[r²SCAN] La2RuAlO6 (P4/mmm): formation energy = -2.92 eV atom⁻¹
[GGA-PBEsol] PdFe (No. 12), on the lattice of NiFe: mean nearest-neighbour distance = 2.403 Å, mean bond length between the Pd site and its 12 nearest neighbours = 2.492 Å
[GGA-PBE] TiWTaC3 (No. 156): volume per atom = 10.5 A^3/atom
[GGA-PBE] perovskite LaInO3: directionally averaged hole effective mass (harmonic mean) = 1.121 m₀
[GGA-PBEsol] In4GaP4As (No. 44) (remark: doubtful: it includes the strain energy of another functional's geometry): formation energy = -0.21 eV atom⁻¹
[PET-OMat-S (machine-learned potential)] SnSi3 (No. 156), at 1.5 GPa: volume per atom = 23.2 A^3/atom
[GGA-PBEsol] fluorite-type SiO2 (No. 225): relative energy vs. the P3121 polymorph = 1085 meV/atom
[PET-OMAD-S (machine-learned potential)] GeSiO4 (No. 65), +2.4% biaxial strain in the (001) plane, other dimensions held: E_strained − E_unstrained = 14.95 meV/atom, mean biaxial stress (tension positive) = 10.67 GPa
[RPBE] Ta2MoVC4 (No. 12) (remark: doubtful: it includes the strain energy of another functional's geometry): formation energy = -0.40 eV atom⁻¹
[GGA-PBEsol] orthorhombic NiSi (No. 62): volume per atom = 11.8 A^3/atom [experimental value: volume 12.09 Å³/atom (diffraction)]
[PET-OMat-S (machine-learned potential)] LiLu4GaS8 (No. 216) (remark: without LO-TO splitting): ω_max(Γ) = 325 1/cm
[HSE] LuYSi2O7 (No. 15): calculated band gap Eg = 6.55 eV
[GGA-PBE] HgSiN2 (Pna21), at 2.5 GPa: cell length a = 5.442 Å, cell length b = 6.778 Å, cell length c = 5.379 Å, mass density = 8.592 g/cc, mean nearest-neighbour distance = 1.889 Å
[GGA-PBEsol] LaGaPb (No. 194), on the lattice of LaCuPb: density of states within about 0.2 eV of the Fermi energy = 0.309 states/eV per atom
[MACE-MPA-0 (machine-learned potential)] Ba2PbSn3O9 (P4/mmm): formation energy = -2.05 eV atom⁻¹
[GGA-PBEsol] ScPb2SbO6 (No. 225), +4.5% biaxial strain in the (001) plane: volume per atom = 14.1 A^3/atom
[GGA-PBE] CoNi4Si10 (No. 166), -1.5% uniaxial strain along [0001]: density of states within about 0.4 eV of the Fermi energy = 0.236 states/eV per atom, E_strained − E_unstrained = 2.215 meV/atom, uniaxial tensile stress (negative in compression) = -3.652 GPa
[GGA-PBEsol] Ta2V3CN4 (No. 156): density of states within about 0.2 eV of the Fermi energy = 0.370 states/eV per atom
[RPBE] TaCoAl2 (No. 123) (remark: doubtful): spin polarization P close to the Fermi level = -19.16 %, largest atomic spin magnetic moment = 0.440 Bohr magnetons
[DFT-LDA] TiSiO4 (Cmmm): CBM effective mass = 0.82 m₀
[r²SCAN+rVV10] Bi5SbTe9, sheet, -0.5% biaxial strain in its plane: calculated band gap Eg = 1.19 eV
[GGA-PBE] InFeO3 (No. 155), +3% uniaxial strain along [0001]: average lateral strain = -0.770 %
[GGA-PBEsol] hexagonal InGaO3, +3% uniaxial strain along [0001], other dimensions held (remark: doubtful): directionally averaged hole effective mass (harmonic mean) = 1.686 m₀
[GGA-PBE] LiGaSe2 (R3m), +3.6% shear strain between [1-100] and [0001]: lowest zone-centre optic mode frequency (negative when imaginary) = 52.49 1/cm